With r²SCAN, we obtain for K$_{2}$AsOF$_{5}$ (space group I4mm, tetragonal) an atomic volume of 15.4 Å³/atom.

With r²SCAN+rVV10, we obtain for Cs$_{2}$SrCuCl$_{6}$ (space group I4/mmm, tetragonal) an atomic volume of 29.3 Å³/atom.

With r²SCAN, we obtain for AgAu$_{2}$Zn$_{2}$ (space group C2/m, monoclinic) an atomic volume of 16.0 Å³/atom.

Calculations on La$_{2}$Mg$_{3}$Ga$_{2}$ (space group C2/m, monoclinic) with r²SCAN yield an atomic volume of 25.5 Å³/atom.

With r²SCAN, we obtain for Sr$_{2}$IrPdGa$_{4}$ (space group Amm2, orthorhombic) an atomic volume of 21.6 Å³/atom.

With r²SCAN+U, we obtain for Sr$_{3}$YbMn$_{2}$O$_{8}$ (space group Amm2, orthorhombic) an atomic volume of 12.7 Å³/atom.

With r²SCAN, we obtain for Nb$_{2}$V$_{3}$Pt (space group P6$_{3}$/mmc, hexagonal) an atomic volume of 15.3 Å³/atom.

With r²SCAN+U, we obtain for Li$_{4}$Mn$_{3}$Fe(BO$_{3}$)$_{4}$ (space group P1, triclinic) an atomic volume of 9.9 Å³/atom.

With r²SCAN+U, we obtain for SrW4O12 (space group Im-3m) an atomic volume of 13.4 Å³/atom.

Calculations on La$_{5}$Ga$_{2}$Sn$_{5}$ (space group C2/m, monoclinic) with r²SCAN yield an atomic volume of 29.6 Å³/atom.

With r²SCAN, we obtain for Sc$_{4}$CNS$_{2}$ (space group P$\bar{3}$m1, trigonal) an atomic volume of 14.8 Å³/atom.

With r²SCAN+rVV10, we obtain for ZnBr2 (space group I41/acd) an atomic volume of 28.6 Å³/atom. Experimentally, ZnBr2 (I41/acd) has a volume of 29.42 Å³/atom (diffraction).